DFT results

compound & symmetry & case & theory & remark & highest optical phonon frequency at Γ [cm-1] & measured \\
\hline
TaNb5N6 & P-6m2, hexagonal & - & MACE-MPA-0 (machine-learned potential) & without LO-TO splitting & 621 & - \\
HfSeTe & P2/m, monoclinic & ε = +2.4% along [100], all other strain components zero & MACE-MPA-0+D3(BJ) (machine-learned potential) & without LO-TO splitting & 191 & - \\
TaIrCo2 & P4/mmm & - & DFT (PBE) & without LO-TO splitting & 231 & - \\
Ta4BC & I422, tetragonal & - & PET-OMAD-S (machine-learned potential) & without LO-TO splitting & 574 & - \\
h-TiAl2 & - & -2.4% equibiaxial strain in (001) & EAM (force field) & without LO-TO splitting & 405 & - \\
Ni3Sb & Pm-3m, cubic & - & DFT (PBEsol) & without LO-TO splitting & 254 & - \\
RbSbF6 (rubidium hexafluoroantimonate) & R-3, rhombohedral & cell parameters taken from RbAsF6 & DFT (r2SCAN) & without LO-TO splitting & 645 & - \\
Si2N2O & Cmc21 & at 15 GPa & DFT (PBE) & without LO-TO splitting & 1055 & - \\
NaFeHf2O6 & I-42m, tetragonal & - & PET-OMat-S (machine-learned potential) & not the ground state; without LO-TO splitting & 843 & - \\
L10 PdFe & P4/mmm, tetragonal & - & CHGNet 0.3.0 (machine-learned potential) & doubtful: it relaxed to a cell whose proportions differ from the given one's by over 8%; without LO-TO splitting & 149 & - \\
Au3Sn & Fm-3m, cubic & cell parameters taken from Au3Pb & DFT (PBEsol) & without LO-TO splitting & 93 & - \\
LiH2N & P42/ncm, tetragonal & - & PBE+D3(BJ) & without LO-TO splitting & 3317 & LiH2N (I-4): highest zone-centre phonon = 3310 cm⁻¹ (powder, FT-IR transmission) \\